TASK gives ZrSnGe4Si2O16 in Cm a hole conductivity effective mass (directional harmonic mean) of 1.438 m_0.
LDA predicts that a (110)-oriented surface of RuIr in #123 (5.7 Å thick film) has a D(E) averaged from about 0.2 eV below to about 0.2 eV above E_F of 1.414 states/eV per atom.
MACE-MPA-0 (machine-learned potential) gives AlAg in #123 a Debye temperature Θ_D from the average sound velocity of 190.0 K.
BLYP gives InAl5N6 in #12 (remark: doubtful) a CBM effective mass of 0.37 m_0.
HSE06@PBE predicts that a (10-11)-oriented surface of C in #148 (d_slab = 7.1 Å, hydrogen termination) has an electron affinity (EA) of 0.81 eV.
optB88-vdW predicts that tungsten on the molybdenum site (W_{Mo}) (site 3 of 4) in Ta2NbMo4 in #42 (with 12.5% tungsten) has a D(E) averaged from about 0.4 eV below to about 0.4 eV above E_F of 0.681 states/eV per atom.
PBE predicts that CuFeOSe in #156 (remark: not the ground state) has a heat of formation of -0.40 eV/atom.
LDA predicts that a two-dimensional structure of rhombohedral MoS2 (2L) (remark: doubtful) has an ionization potential of 5.50 eV. In experiments on MoS2 (2H monolayer, P63/mmc), the ionisation energy is 6.02 eV (monolayer, UPS).
LDA gives the (110) surface of L10 PtZn in P4/mmm (6.1 Å film) (remark: doubtful) a D(E) averaged from about 0.2 eV below to about 0.2 eV above E_F of 0.331 states/eV per atom.
PBEsol predicts that a (001)-oriented surface of baddeleyite-type HfO2 (5.2 Å thick film) has an electron affinity (EA) of 2.89 eV. Measurements on HfO2 (phase not stated) find an electron affinity of 2.5 eV.
SCAN gives Ba3ZrRu2O9 in #194 a D(E) averaged from about 0.4 eV below to about 0.4 eV above E_F of 0.424 states/eV per atom.
PBE predicts that a (100)-oriented surface of Ag in #12 (5.9 Å thick film) has a D(E) averaged from about 0.2 eV below to about 0.2 eV above E_F of 0.395 states/eV per atom.
PET-OMAD-S (machine-learned potential) predicts that a (0001)-oriented surface of β-Si3N4 (4.4 Å thick film) has a surface energy of 2.96 J/m². As measured, Si3N4 (phase not stated) has a mean surface energy of 1.8 J/m² (clean powder).
PBE+D3(BJ) predicts that HfSnS2Se2 in #6 has a softest optical mode frequency at q = 0 (negative if unstable) of 50.99 1/cm.
MS2 gives MoSeTe in #160 (remark: doubtful: it includes the strain energy of another functional's geometry) a heat of formation of -0.48 eV/atom.
PBEsol gives a (111)-oriented surface of L12 Fe3Ge (6.2 Å thick film) (remark: doubtful) a D(E) averaged from about 0.2 eV below to about 0.2 eV above E_F of 0.653 states/eV per atom and a spin polarization near the Fermi level of -23.70 %.